Computed values

InGa3Al3As7 (space group R3m), -1.5% biaxial strain in the (0001) plane / r²SCAN / calculated minimum vertical band gap: 0.915 eV
delafossite CuAlO2 (space group R-3m), +2% uniaxial strain along [1-100] / r²SCAN / calculated electronic band gap: 2.2 eV
hexagonal GaS / HSE06+D3 / V/N: 22 Å3/atom; vs observed: volume = 21.57 Å³/atom (diffraction)
BaSr2Ag4 (space group Immm) / TM / density of electronic states g(E) within roughly 0.2 eV on either side of the Fermi level: 0.506 states/eV per atom
MgPtAu6 (space group I4/mmm) / r²SCAN / E_form: -0.2 eV per atom
CsRbReO4 (space group I-4) / r²SCAN (remark: doubtful) / harmonic average of the effective mass of holes over crystal directions: 7.853 m_0
Sr3HfTiMnO9 (space group P3m1), on the lattice of Ba3HfTiMnO9 / PBEsol (remark: doubtful) / harmonic average of the effective mass of holes over crystal directions: 3.171 m_0
In4GaSb4As (space group I-4m2) / r²SCAN / wavenumber of the lowest-lying optical phonon at the Brillouin zone centre (negative if imaginary): 35.56 cm⁻¹
GeSn3S7Te (space group P3m1), on the lattice of HfSn3S7Te / HSE06 / density of electronic states g(E) within roughly 0.4 eV on either side of the Fermi level: 0.119 states/eV per atom
Ni3In (space group P63/mmc), at 16 GPa / HSE06 / density of electronic states g(E) within roughly 0.2 eV on either side of the Fermi level: 0.373 states/eV per atom / near-EF spin polarization: -27.43 % / largest local magnetic moment (spin contribution): 0.613 μ_B
Nb3Ga2 (space group P4/mbm) / r²SCAN / density of electronic states g(E) within roughly 0.2 eV on either side of the Fermi level: 0.386 states/eV per atom
ordered ZrSe1.6Te0.4 (space group P3m1), -3% biaxial strain in the (0001) plane / rev-vdW-DF2 / V/N: 25 Å3/atom
Hf5S2Se4Te4 (space group P3m1) / HSE06+D3(BJ) / density of electronic states g(E) within roughly 0.4 eV on either side of the Fermi level: 0.135 states/eV per atom
YbBiO2 (space group R-3m) / HSE06 (remark: 4f levels left out) / calculated electronic band gap: 0.0 eV
Sc3SiCP2N (space group Pm) / r²SCAN / calculated density: 3.316 g/cm^3 / mean NN distance: 2.096 Å / unit-cell parameter a: 6.064 Å / unit-cell edge length b: 3.365 Å / c-axis lattice parameter: 6.252 Å / conventional unit cell angle β: 99.95 degrees
BaYAg4 (space group F-43m) / MS2 / calculated electronic band gap: 0.0 eV